DFT results

r²SCAN run on Heusler MnRh2Ge, (110) surface, 4.3 Å thick finished: work function = 4.61 eV
PBEsol run on CsCl-type CoFe, (110) surface, 9.9 Å thick finished: work function = 5.01 eV
r²SCAN run on CoNiAl2 (Pmc2_1), (010) surface, 14.8 Å thick finished: work function = 4.37 eV
PBE run on BaHfZn2 (P4/mmm), (110) surface, 9.9 Å film finished: work function = 2.51 eV
PBEsol run on NbSiAs, (100)-oriented slab, around 10 angstroms thick, outermost arsenic swapped out for germanium finished: work function = 4.56 eV
PBEsol run on Sb2SeTe2, Te-site P (P_Te) (3-fold site) in a sheet, sublattice concentration 1/14 (remark: doubtful) finished: work function = 4.94 eV
PBE run on SrRu2As2 (I4/mmm), (100) surface, 6.2 Å thick finished: work function = 3.56 eV
PBEsol run on Hf4ZrN5 (Immm), (010) surface, 9.1 Å thick finished: work function = 2.18 eV
PBE run on TiMoSi2 (P21/m), (010) surface, 8.0 Å film finished: work function = 4.50 eV
PBE+D3(BJ) run on K2Ge2CS (P3m1), (11-20) surface, 5.2 Å thick finished: work function = 1.48 eV
r²SCAN run on MoRuGe2 (P21), (100) surface, 9.8 Å film finished: work function = 4.60 eV
LDA run on CoNiAlAs (Pmc2_1), (010) surface, 17.1 Å thick finished: work function = 4.76 eV
PBE run on LaIr2As2 (P4/nmm), (110) surface, 6.5 Å thick finished: work function = 3.87 eV
r2SCAN+rVV10 run on K (Im-3m), (001) surface, 10.4 Å film finished: work function = 2.31 eV; vs lab value: K (Im-3m): work function 2.2 eV (photoelectric)
PBE run on WP, (100)-oriented slab, with a thickness of about 11 Å finished: work function = 4.91 eV
PBEsol run on PbGe (P3m1), (11-20) surface, 3.9 Å thick finished: work function = 4.05 eV
PW91 run on Al2Cu, (100)-oriented slab, with a thickness of about 9 Å finished: work function = 4.11 eV
PBE run on Co4SiGe3 (Cm), (010) surface, 9.1 Å thick finished: work function = 4.66 eV
LDA run on AgCuNiSn (Pmn21), (100) surface, 8.9 Å film finished: work function = 4.78 eV
PBEsol run on FeCoPt (Imm2), (100) surface, 5.3 Å film finished: work function = 4.68 eV
PBEsol run on CoPtGeSi (Pmn2_1), (100) surface, 3.5 Å thick finished: work function = 4.72 eV
LDA run on PdPt2Co3O6 (C2/m), (010) surface, 4.2 Å thick finished: work function = 4.71 eV
PBEsol run on Tl (P6_3/mmc), (11-20) surface, 5.2 Å thick finished: work function = 3.83 eV; vs lab value: Tl (P63/mmc): work function 3.84 eV (compiled value for the polycrystalline element)
PBEsol run on PtPdSi (I-4m2), (100) surface, 4.0 Å thick finished: work function = 5.22 eV
rVV10 run on TaWS4 (Cm), atomically thin sheet, 3-layer finished: work function = 5.96 eV
PBE run on ZrTiC2 (Pmmn), (010) surface, 9.0 Å thick finished: work function = 4.08 eV
PBE run on WMo2Si6 (C222), (001) surface, 6.6 Å film finished: work function = 4.22 eV
PBE run on HfMoCN (P3m1), (11-20) surface, 5.9 Å thick finished: work function = 3.80 eV
PBEsol run on VNi2, (001)-oriented slab, around 8 angstroms thick, outermost nickel swapped out for platinum finished: work function = 5.25 eV
PBE run on IrO2 (P4_2/mnm), (001) surface, 7.9 Å thick finished: work function = 4.96 eV
r²SCAN run on YPtSb (F-43m), (110) surface, 13.9 Å film finished: work function = 3.58 eV
PBEsol run on In4AlN5 (C2/m), (110) surface, 9.1 Å thick finished: work function = 4.73 eV